Compound, Symmetry, Case, measured, Functional, Remark, Result
rhombohedral SrS, #160, -, "SrS (NaCl type, Fm-3m): smallest direct gap 4.83 eV (single crystal, 2 K, direct gap at X point)", HSE06, -, theoretical smallest direct gap 4.096 eV
cubic BP, -, -1.6% uniaxial strain along [001], -, GFN1-xTB (tight binding), -, lowest optical phonon at the zone centre (negative if imaginary) 789.9 cm⁻¹
tetragonal BaSrPt, #107, -, -, r2SCAN, doubtful: two programs disagree under PBEsol, "Drude plasma energy (mean over directions) 2.321 eV; Drude plasma energy (in the basal plane) 2.237 eV; resistivity times mean free path, ρλ (mean over directions) 36.45 10⁻¹⁶ Ω m²; resistivity times mean free path, ρλ (in the basal plane) 34.77 10⁻¹⁶ Ω m²"
rutile MgF2, #136, started as Pnnm, band gap 12.4 eV (reflectance), GW (G0W0 from r2SCAN), -, theoretical smallest direct gap 11.91 eV
BaPdZnAl, R3m, -, -, PBEsol, -, density of states within about 0.2 eV of the Fermi level 0.728 states/eV per atom; mean Fermi velocity 4.852 10⁵ m/s; shear modulus (Hill average) 19.78 GPa; Young's modulus (Hill average) 52.86 GPa; elastic constant C11 122.8 GPa; elastic constant C12 49.56 GPa
monoclinic LiCdAlS3, #8, -, -, HSE06, -, lowest optical phonon at the zone centre (negative if imaginary) 75.83 cm⁻¹
monoclinic ordered Rb0.5Cs0.25K0.25AgS, #12, -, -, PET-OMat-S (machine-learned potential), -, shear modulus (Hill average) 15.85 GPa; Young's modulus (Hill average) 40.47 GPa; Poisson's ratio (Hill average) 0.277; longitudinal speed of sound in a polycrystal 3.409 km/s; transverse speed of sound in a polycrystal 1.895 km/s; elastic Debye temperature 206.2 K
Cs2AuAs, Cmcm, -, -, r2SCAN, -, volume 37.0 Å³/atom
tetragonal Hf4PtCu, #123, -, -, LAK, -, volume 19.7 Å³/atom
tetragonal VTl2F4, #139, -, -, PET-OMat-S (machine-learned potential), -, bulk modulus 41 GPa
cubic Ag3NbS4, #215, -, -, r2SCAN, -, volume 27.7 Å³/atom
monoclinic ordered MgSnSe1.5Te0.5, #8, on the lattice of Mg2Pb2Se3Te, -, HSE06, -, theoretical band gap 0.91 eV
cubic spinel ZnGa2O4, -, -, "thermal conductivity 22.1 W/(m K) (single crystal, 295 K, laser flash diffusivity)", PET-OMat-S (machine-learned potential), -, mean lattice thermal conductivity at 300 K 18.51 W/(m K); mean lattice thermal conductivity at 300 K with a single isotope of each element 18.79 W/(m K)
tetragonal ordered Ga0.4Al0.6As, #119, -, -, PET-OMat-S (machine-learned potential), -, volume 23.6 Å³/atom
trigonal La2ZrN3, #164, -, -, PBEsol, -, "elastic constant C33 331.4 GPa; elastic constant C44 110.3 GPa; Drude plasma energy (mean over directions) 4.749 eV; Drude plasma energy (in the basal plane) 4.830 eV; Drude plasma energy (along c) 4.581 eV; resistivity times mean free path, ρλ (mean over directions) 16.61 10⁻¹⁶ Ω m²"
rhombohedral BaPdCuGa, #160, +3% biaxial strain in the (0001) plane, -, PBEsol, -, lowest optical phonon at the zone centre (negative if imaginary) 44.78 cm⁻¹